NbNiCuAl [P63mc] by HSE06 hybrid DFT → volume 13.8 Å3/atom
CaNb2O5 [Pmmn] by PET-OMat-S (machine-learned potential) → volume 14.4 Å3/atom
NbCoMo4 [Cmm2] by SevenNet-l3i5 (machine-learned potential) → volume 15.3 Å3/atom
wurtzite MgO [P63mc] by HISS → volume 11.7 Å3/atom; vs experiment: MgO (Fm-3m): volume 9.34 Å³/atom (diffraction)
CsMgAuS2 [Cmme] by r2SCAN meta-GGA → volume 27.4 Å3/atom
CdPbF6 [R-3] by r2SCAN meta-GGA → volume 12.1 Å3/atom
Pt2S3Te [P3m1] by HSE06+D3(BJ) (remark: doubtful: it relaxed to a cell whose proportions differ from the given one's by over 8%) → volume 18.1 Å3/atom
antiperovskite Mn3AgN by HSE06 hybrid DFT (remark: not the ground state) → volume 13.5 Å3/atom; vs experiment: volume 12.99 Å³/atom (diffraction)